Simulation summary

the rubidium copper iron oxide RbCuFeO$_{2}$ (#12) was studied in PBE+U, where its unit cell dimension a equals 14.65 Å, its b equals 3.558 Å, its c equals 8.011 Å and its angle β between the conventional lattice vectors a and c equals 113.0 deg.
Ba2TiSnO6 (P4/mmm) (+0.8% biaxial strain in the (001) plane) was studied in rigid-ion Morse (force field), where its strain energy per atom equals 1.365 meV atom⁻¹ and its average in-plane stress (tensile positive) equals 2.010 GPa.
LaMnZn2 (P4/mmm) (spins alternating (110) planes) was studied in PW91, where its theoretical bandgap energy equals 0.0 eV.
Within GW (G0W0 from PBE), rock-salt LiCl (#225) is found to have a theoretical bandgap energy of 9.1 eV. As measured, LiCl (Fm-3m) has a band gap of 9.4 eV (NaCl structure).
CdSb-type ZnAs was studied in HSE06 hybrid DFT (remark: doubtful: the k-points may have missed a band edge, or a crossing of bands), where its theoretical bandgap energy equals 1.0 eV. In the lab, it shows a band gap of 0.9 eV (diffuse reflectance).
Within rev-vdW-DF2, B3N2P (P-6m2) is found to have a heat of formation of -0.1 eV per atom.
MgHgC$_{2}$O$_{6}$ (#148) was studied in MACE-MPA-0 (machine-learned potential), where its frequency of the lowest Γ-point optical mode (negative values denote imaginary frequencies) equals 101.5 cm-1.
Within GGA-PBE, the manganese niobium phosphide MnNbP$_{2}$ (#164) (at a pressure of 3 GPa) is found to have a net magnetization of 0.5 μ_B/atom.